Computed values

crystal; symmetry; system; functional; remark; volume [Å³ per atom]; measured
3R-tungsten disulfide; No. 160; -; vdW-DF2; -; 20.1; volume = 17.74 Å³/atom (diffraction)
monoclinic PdPt5; No. 12; uniaxially strained by -0.75% along [010]; EAM (force field); -; 14.9; -
hexagonal InAl2C; No. 194; -; r2SCAN; -; 14.7; -
trigonal Cs2MoI3Br3; No. 164; -; PET-OMat-S (machine-learned potential); -; 42.6; -
Ge4SiC; P3m1; -; GFN1-xTB (tight binding); -; 19.6; -
fcc rhodium; -; +1% (110) biaxial strain; GFN1-xTB (tight binding); -; 14.4; unstrained Rh (Fm-3m): volume = 13.75 Å³/atom (diffraction)
triclinic AsI2; No. 2; -; HSE06+D3(BJ); -; 35.3; -
tetragonal vanadium disilicide (VSi2); No. 139; -; r2SCAN; -; 12.6; VSi2 (P6422): volume = 12.82 Å³/atom (diffraction)
tetragonal MgInSnBi; No. 99; -; PBEsol; -; 26.2; -
scheelite-type barium tungstate; -; -2% (100) biaxial strain; SevenNet-0 (machine-learned potential); -; 17.3; -
monoclinic C12H12S4; No. 14; -; HSE06+D3(BJ); doubtful: the cell isn't fully relaxed; 10.1; volume = 10.66 Å³/atom (296 K, diffraction)
cubic MgMnCuPt; No. 216; -; r2SCAN+rVV10; not the ground state; 14.6; -
trigonal silver aluminum sulfide (AgAlS2); No. 156; -; WC; -; 18.2; volume = 18.14 Å³/atom (diffraction)
trigonal NiCu; No. 156; 4 GPa; PBEsol; -; 10.6; -
tetragonal HfCuIr2Co2Al2; No. 115; -1.5% (001) biaxial strain; r2SCAN; -; 13.2; -
monoclinic CdCuZn2O4; No. 10; 12 GPa; PBEsol; -; 10.0; -
tetragonal La2YO2; No. 139; uniaxially strained by +3.6% along [100]; r2SCAN; -; 30.0; -
trigonal LaLuCu2Ni2; No. 164; -; r2SCAN; -; 18.1; -
WMo2Ni2; I4mm; -2.4% uniaxial strain along [001]; r2SCAN; -; 13.5; -
NaBaCoH6; F-43m; -; r2SCAN-L; -; 11.9; -
cubic NiTaF6; No. 225; -; r2SCAN; -; 16.1; -
monoclinic Mg2Mn2S3Se; No. 8; -; PBEsol; -; 22.1; -
Mg2SnSiN4; I-42m; -; PBEsol; -; 12.1; -
rhombohedral tin diselenide (SnSe2); No. 166; -; rev-vdW-DF2; -; 26.9; SnSe2 (P-3m1): volume = 25.74 Å³/atom (diffraction)
tetragonal Hf5WCo4; No. 123; -; PET-OMat-S (machine-learned potential); -; 16.3; -
Gd2Cr15Fe2; R-3m; -; PBE+U; -; 13.7; -
monoclinic germanium tetrafluoride (GeF4); No. 15; -; rev-vdW-DF2; doubtful: two programs disagree under rev-vdW-DF2; 15.0; GeF4 (I-43m): volume = 16.50 Å³/atom (diffraction)
orthorhombic W2Ru5Co; No. 38; -; LDA; -; 13.3; -
rhombohedral ScTi2FeO6; No. 146; -; r2SCAN; -; 10.7; -
orthorhombic Zn5Ir6Al; No. 71; uniaxially strained by -1% along [100]; r2SCAN; -; 13.5; -
rhombohedral In3GaNAs3; No. 160; 2 GPa; PET-MAD-S 1.6 (machine-learned potential); -; 23.3; -
monoclinic Mg4CdZnS6; No. 10; -; r2SCAN; -; 17.9; -